First-principles data

Al$_5$Ge in #65 by DFT (r2SCAN) → bulk resistivity at room temperature 6.0 μΩ·cm
NaCsPH in #156, at 2 GPa by SG4 → lowest optical phonon frequency at Γ (imaginary shown as negative) 110.6 1/cm, ε$_∞$ (isotropic average) 5.132, direction-averaged n(0) 2.265
magnesium selenate (MgSeO$_4$) in #82, -0.75% biaxial strain in the (001) plane by SevenNet-l3i5+D3(BJ) (machine-learned potential) → strain energy per atom 0.058 meV/atom, mean in-plane stress (negative in compression) -0.067 GPa
Mg$_3$CaH$_4$N$_4$ in #3 by MACE-MPA-0 (machine-learned potential) → formation energy per atom -0.66 eV/atom
Mg$_5$Sr in #191 by DFT-PBEsol → lowest optical phonon frequency at Γ (imaginary shown as negative) 46.36 1/cm
Mg$_2$SeTe in #166, -0.5% uniaxial strain along [1-100] by hybrid DFT (HSE06) → calculated smallest direct gap 2.077 eV, strain energy per atom 0.185 meV/atom, applied uniaxial stress (σ > 0 for tension) -0.471 GPa
Mg$_5$STe$_4$ in #82 by DFT (LDA) → m$_e$* 0.16 m_0
Zn$_3$BeTeS$_3$ in #8 by PBEsol+D3 → harmonic mean of the directional hole effective masses 0.346 m_0
VTa$_2$SiC$_4$ in #156 by MACE-MPA-0 (machine-learned potential) → formation energy per atom -0.03 eV/atom
Ti2Pt2Cu2InAl in P-4m2 by PET-OMat-S (machine-learned potential) → atomic volume 15.4 Å^3/atom
ZnMg$_4$O$_5$ in #166 by PET-MAD-S 1.6 (machine-learned potential) → elastic constant C$_{44}$ 99.65 GPa, Poisson's ratio ν$_H$ in the Hill approximation 0.215, longitudinal acoustic velocity (polycrystalline average) 8.585 km/s, polycrystalline shear wave velocity 5.172 km/s, elastic-constant Debye temperature T$_D$ 807.3 K
aluminum arsenate (AlAsO$_4$) in #216 by DFT-PBEsol (remark: doubtful: two programs disagree under PBEsol) → atomic volume 20.3 Å^3/atom; vs observed: AlAsO4 (P3121): volume 13.68 Å³/atom (diffraction)